NbNi2 (space group Immm, No. 71)
functional: PET-OMat-S (machine-learned potential)
volume: 13.2 Å³ per atom

tetragonal WO3 (space group P4/ncc, No. 130), -2% biaxial strain in the (001) plane
functional: r2SCAN
volume: 13.1 Å³ per atom
experiment: unstrained WO3 (P4/ncc): volume 13.74 Å³/atom (diffraction)

KNa2TlBrCl3 (space group Pm), -1.5% biaxial strain in the (001) plane
functional: HSE06
volume: 28.3 Å³ per atom

BaScZn2Ge2 (space group P-3m1, No. 164)
functional: rSCAN
density of states within about 0.2 eV of the Fermi level: 0.564 states/eV per atom

InGa4Sb5 (space group R3m, No. 160), +2.4% biaxial strain in the (0001) plane, other dimensions held
functional: PBEsol
energy relative to the unstrained cell: 11.70 meV/atom
mean in-plane stress, positive in tension: 2.488 GPa

LaAlO3 (space group Imma)
functional: r2SCAN
volume: 10.9 Å³ per atom
experiment: LaAlO3 (Pm-3m): volume 11.11 Å³/atom (diffraction)

Rh2PtNiAl4 (space group R-3m, No. 166)
functional: PBEsol
lowest optical phonon at the zone centre (negative if imaginary): 99.18 cm⁻¹

ringwoodite (Mg2SiO4)
functional: r²SCAN+D4
remark: without LO-TO splitting
highest zone-center phonon frequency: 838 cm⁻¹
experiment: highest zone-centre phonon 837 cm⁻¹ (spinel, powder, micro-Raman)

Sc4Ag4Al3In (space group Imm2, No. 44)
functional: r2SCAN
mean distance from Al to its 3 nearest neighbours: 2.616 Å

Cu5Au (space group C2/m)
functional: PBEsol
remark: doubtful
lattice constant b: 7.831 Å

GaTlF6 (space group R-3, No. 148)
functional: PBEsol
lowest optical phonon at the zone centre (negative if imaginary): 116.7 cm⁻¹
mean electronic relative permittivity: 2.761
long-wavelength refractive index (mean over directions): 1.662

Zr4CuZn (space group P4/mmm, No. 123)
functional: r2SCAN
density of states within about 0.2 eV of the Fermi level: 0.811 states/eV per atom

GeB2Se4 (space group I422, No. 97)
functional: PBEsol
mean electron effective mass: 0.20 electron masses

Ca2AuPd (space group P4/mmm, No. 123)
functional: MACE-MPA-0 (machine-learned potential)
lowest optical phonon at the zone centre (negative if imaginary): 32.15 cm⁻¹

CrIr3 (space group Pm-3m, No. 221), +1.5% biaxial strain in the (110) plane
functional: PET-OMat-S (machine-learned potential)
volume: 14.2 Å³ per atom

Zr2CuZn (space group P4/mmm, No. 123), on the lattice of Zr2AuZn
functional: TPSS
density of states within about 0.2 eV of the Fermi level: 1.148 states/eV per atom
mean Fermi velocity: 2.977 10⁵ m/s